DFT results

With GGA-PBE, we obtain for RbFePBr (Cc) (remark: doubtful) a calculated VBM–CBM gap of 0.00 eV. Calculations on a 2D sheet of SnHf₂S₆ with HSEsol yield a calculated VBM–CBM gap of 1.83 eV. Calculations on molybdenum(VI) oxide-II (P2₁/m, no. 11) (ε_[010] = +1%, uniaxial) with HSE06@PBE yield a calculated VBM–CBM gap of 3.26 eV. When unstrained MoO3 (Pnma) is measured, the band gap is 2.9 eV (direct). With GW (G0W0@PBE), we obtain for AlSc₂N₃ (P-3m1, no. 164) a calculated VBM–CBM gap of 1.34 eV. Calculations on W₃TaS₈ (Pmm2, no. 25) (under 8 GPa) with optB88-vdW yield a calculated VBM–CBM gap of 0.00 eV. With HSE06 hybrid DFT, we obtain for β-silicon nitride (P63 before optimization) a calculated VBM–CBM gap of 5.78 eV. In experiments on Si3N4 (amorphous), the band gap is 5.0 eV (approximate value). Calculations on HgPbSe₂ (P3m1, no. 156) with HSE06@PBE yield a calculated VBM–CBM gap of 0.98 eV. Calculations on ZrSiC₂ (P6₃mc, no. 186) (ε_[0001] = -2.25%, uniaxial) with LDA (VWN) yield a calculated VBM–CBM gap of 0.84 eV. Calculations on La4Bi2O3 (P-6m2) with r2SCAN+D4 yield a calculated VBM–CBM gap of 0.00 eV. With MS2, we obtain for a sheet of Fe2STe (+4.8% uniaxial strain in its plane, at right angles to a shortest lattice vector) (remark: doubtful) a calculated VBM–CBM gap of 0.00 eV. With SCAN, we obtain for CaCO₃ (calcium carbonate) (Pnma, no. 62) ((001) biaxial strain, ε = +1.6%) a calculated VBM–CBM gap of 5.50 eV. Calculations on MgNb₂O₆ (magnesium niobate) (P2₁/c, no. 14) with GGA-PBEsol yield a calculated VBM–CBM gap of 3.16 eV. In experiments on MgNb2O6 (Pbcn), the optical gap is 4.2 eV (single crystal, 15 K, optical absorption edge). With HSE06 hybrid DFT, we obtain for Ga₅InN₅Sb (P3m1, no. 156) a calculated VBM–CBM gap of 0.00 eV. Calculations on ZrTiSr₂O₆ (I4/m, no. 87) with vdW-DF2 yield a calculated VBM–CBM gap of 2.72 eV. Calculations on Mn₃NiLi₂O₈ (R-3m, no. 166) ((0001) biaxial strain, ε = -0.5%) with LDA+U (remark: not the ground state) yield a calculated VBM–CBM gap of 0.49 eV. With B3LYP, we obtain for In₃AlSc₂Y₂N₈ (P2, no. 3) (ε_[001] = -1.5%, uniaxial) a calculated VBM–CBM gap of 2.49 eV.